## YScN2 [P4/mmm], +2% uniaxial strain along [110]
DFT (PBEsol) results
lattice parameter a: 3.342 Å
lattice parameter c: 4.657 Å
density: 5.169 g cm⁻³
mean nearest-neighbour (NN) spacing: 2.329 Å
shortest bond length from Y to its first coordination sphere: 2.329 Å
longest Y bond length in the first coordination shell: 2.391 Å

## ordered Sc0.5Ga0.5N [No. 166]
DFT-LDA results
calculated smallest direct gap: 2.809 eV

## trigonal Se, [1-100], [0001] shear strain component = +6.75%
r2SCAN+D3(BJ) results
remark: doubtful: it relaxed to a cell whose proportions differ from the given one's by over 8%
harmonic mean of the directional hole effective masses: 0.333 m0
strain-induced change in total energy: 7.815 meV per atom
tangential stress: 1.305 GPa
experiment: unstrained Se (trigonal, P3121): hole mass 1.4 m_e (density-of-states)

## yttrium vanadium boride (YVB4) [No. 47]
DFT (PBE) results
DOS within ~0.2 eV of EF: 0.240 states/eV per atom

## Mg-Al compound MgAl [No. 123]
r2SCAN meta-GGA results
Debye characteristic temperature from elastic data: 504.8 K

## face-centered cubic Rh
DFT (PBEsol) results
DOS within ~0.2 eV of EF: 1.283 states/eV per atom
average band velocity magnitude at EF: 6.149 10⁵ m/s
polycrystalline shear modulus in the Voigt-Reuss-Hill approximation: 171.3 GPa
aggregate Young's modulus Y (VRH): 429.6 GPa
C11: 462.4 GPa
C12: 205.3 GPa
experiment: shear modulus 149 GPa, Young's modulus 380 GPa (fcc), C11 413 GPa (single crystal), C12 193.5 GPa (single crystal, 300 K)

## lead hafnium titanium oxide (Pb2HfTiO6) [No. 99]
MACE-MPA-0 (machine-learned potential) results
remark: without LO-TO splitting
highest optical phonon frequency at Γ: 776 cm⁻¹

## HgZnCd4Mg2Te8 [No. 44]
DFT (PBE) results
longest Te bond length in the first coordination shell: 2.877 Å

## Mn-Rh-Lu compound MnRh2Lu [No. 225], constrained to the MnRh2Ti lattice
r2SCAN+rVV10 results
calculated bandgap energy: 0.00 eV

## ordered Zr0.25Ti0.75Si [No. 36], +3% biaxial strain parallel to (100)
DFT (PBE) results
V/N: 16.3 Å3/atom

## Sr2SbTaO6 [No. 123]
DFT (PBE) results
formation energy per atom: -2.41 eV per atom

## fluorite-type CoSi2 [No. 225]
GFN1-xTB (tight binding) results
remark: without LO-TO splitting
highest optical phonon frequency at Γ: 336 cm⁻¹

## Zr3Nb2Cr3N8 [Pm]
DFT (PBEsol) results
⟨dNN⟩ (Zr site, 6-fold coordination): 2.226 Å

## SnSi2Ge3 [P3m1], -0.5% uniaxial strain along [0001]
GFN1-xTB (tight binding) results
strain-induced change in total energy: 0.206 meV per atom
σ (uniaxial, tension positive): -0.538 GPa

## cesium gold selenide (CsAuSe) [No. 63], +1.5% biaxial strain parallel to (001)
MACE-MPA-0 (machine-learned potential) results
remark: without LO-TO splitting
highest optical phonon frequency at Γ: 223 cm⁻¹

## Cu2TlSe2O10 [C2/m], -1.5% biaxial strain in the (001) plane
DFT (PBEsol) results
remark: doubtful
maximum site-projected spin moment: 0.314 Bohr magnetons
strain-induced change in total energy: -6.836 meV per atom
average in-plane normal stress (+ tensile, − compressive): -0.710 GPa

## AlInPSb [No. 25], uniaxial strain ε = -1.2% along [001]
DFT (PBEsol) results
longest Al bond length in the first coordination shell: 2.631 Å
average lateral strain: 0.413 %

## Ag8Sb3As [P4mm]
DFT (PBEsol) results
DOS within ~0.4 eV of EF: 0.342 states/eV per atom

## potassium cobalt titanium oxide (K2CoTiO4) [No. 25], P = 8 GPa
PET-OMat-S (machine-learned potential) results
V/N: 12.1 Å3/atom

## ordered Ge0.2Si0.8 [No. 160], uniaxial strain ε = +2% along [0001]
DFT (PBEsol) results
electron effective mass m*: 0.27 m0

## SnHfS2Se2 [P3m1], on the lattice of SnPtS2Se2
PBE+D3(BJ) results
calculated bandgap energy: 0.26 eV

## Mn-Fe-Pt compound MnFePt6 [No. 123]
DFT (PBE) results
magnetic moment: 1.10 μ_B/atom

## Cd4ZnO5 [I4/mmm]
r2SCAN meta-GGA results
remark: doubtful
DOS within ~0.2 eV of EF: 0.021 states/eV per atom

## AlGa5P5As [No. 8], P = 0.5 GPa
DFT (PBE) results
harmonic mean of the directional hole effective masses: 0.210 m0